MACE-MPA-0 (machine-learned potential) predicts that K2NiF4-type Rb$_2$MgF$_4$ in I4/mmm, No. 139 (+3% [100] uniaxial strain) has a volume per atom of 17 Å^3/atom.

DFT (PBEsol) gives cubic TaRe in Pm-3m, No. 221 a volume per atom of 16 Å^3/atom.

HISS gives L12 VPt$_3$ (-3% [001] uniaxial strain) a volume per atom of 15 Å^3/atom. Experiment gives unstrained VPt3 (Pm-3m) a volume of 14.49 Å³/atom (diffraction).

DFT (PBEsol) predicts that trigonal Nb$_3$Al$_3$Si$_2$C$_4$ in P-3m1, No. 164 has a volume per atom of 12 Å^3/atom.

DFT (PBEsol) gives orthorhombic ZnHgS$_2$ in Pmn2$_1$, No. 31 a volume per atom of 23 Å^3/atom.

hybrid DFT (HSE06) gives monoclinic Ba$_2$Zn$_2$Al in C2/m, No. 12 a volume per atom of 31 Å^3/atom.

optPBE-vdW gives orthorhombic TiNb$_2$Al$_9$ in Fmmm, No. 69 (at p = 10 GPa) a volume per atom of 15 Å^3/atom.

r2SCAN+D3(BJ)-ATM predicts that orthorhombic YGe$_3$ in Cmcm, No. 63 has a volume per atom of 20 Å^3/atom.